DFT results

Task: estimate the PBE+D3(BJ) result for a sheet of TiS2 [P-3m1] (2 layers).
Answer: cleavage energy 0.6 J m-2

Q: What does RPBE give for tetragonal perovskite SrRuO<sub>3</sub> [I4/mcm]?
A: The density of states within about 0.4 eV of the Fermi energy is 0.538 states/eV per atom, the spin polarisation of the electronic states near the Fermi level is -20.99 % and the largest local magnetic moment (spin contribution) is 1.090 Bohr magnetons.
Measurements on SrRuO3 (Pnma) find an ordered moment of 1.4 μB (for Ru, at a low temperature, by neutron diffraction, on a powder).

Q: What does PBE+D3(BJ) give for a sheet of TlGaSSe [P3m1] (3 layers)?
A: The cleavage energy is 0.3 J m-2.

Q: What does PBE+D3(BJ) give for HfTiN<sub>2</sub>Cl<sub>2</sub> [P2<sub>1</sub>/m]?
A: The G<sub>VRH</sub> is 33.61 GPa, the Young's modulus E in the Hill approximation is 80.71 GPa and the Poisson's ratio ν<sub>H</sub> in the Hill approximation is 0.201.

Q: What does DFT-PBEsol give for a (100) slab of CeFeSi [P4/nmm] (d<sub>slab</sub> = 8.0 Å)?
A: The largest local magnetic moment (spin contribution) is 0.000 Bohr magnetons.

Task: estimate the optB88-vdW result for a (110) slab of ordered Ti<sub>0.5</sub>Zr<sub>0.5</sub>N [P4/mmm] (d<sub>slab</sub> = 4.4 Å).
Answer: calculated band gap E<sub>g</sub> 0.0 eV

Q: What does DFT-PBE give for a film, in (111) orientation, of Fe (~8 Å thick)?
A: The lattice parameter along the a axis is 4.017 angstrom, the average distance from each atom to its closest neighbor is 2.381 angstrom and the vertical distance between the top and bottom atoms is 7.138 angstrom.

Task: estimate the DFT-PBEsol result for a film, in (110) orientation, of PtAgCuZn (thickness ≈ 9 Å, indices referred to the ordered cell, Pd substituted for the outermost Ag) (remark: doubtful).
Answer: density of states within about 0.2 eV of the Fermi energy 0.390 states/eV per atom

Q: What does PBE+D3(BJ) give for a two-dimensional crystal of VSSe [P6<sub>3</sub>mc] (4-layer-thick film)?
A: The average distance from each atom to its closest neighbor is 2.391 angstrom, the vertical distance between the top and bottom atoms is 21.10 angstrom and the average spacing between neighboring layers is 6.001 angstrom.

Q: What does DFT-PBE give for ordered Sn<sub>0.25</sub>Si<sub>0.75</sub>O<sub>2</sub> [Cmmm]?
A: The calculated max. energy gap near E<sub>F</sub> is 3.056 eV and the calculated ε(lowest unoccupied) − ε(highest occupied) is 3.056 eV.

Task: estimate the HSE06@PBE result for a sheet of r-BN [R3m] (1 layer).
Answer: calculated band gap E<sub>g</sub> 5.7 eV
When BN (R3m) is measured, the optical gap is 6.15 eV (film, 1 layer, 4 K, deep-UV reflectance contrast).

Q: What does PBE+D3(BJ) give for substitutional bismuth on the sulfur site (site 2 of 3) in WMoS<sub>3</sub>Se [P3m1] (3.7% Bi substitution)?
A: The lattice parameter along the a axis is 3.188 angstrom, the unit cell dimension c is 12.44 angstrom, the doped-site bond distance d<sub>avg</sub>, averaged over the 3 nearest neighbours is 2.829 angstrom and the lattice volume change on a per-atom basis is 1.809 %.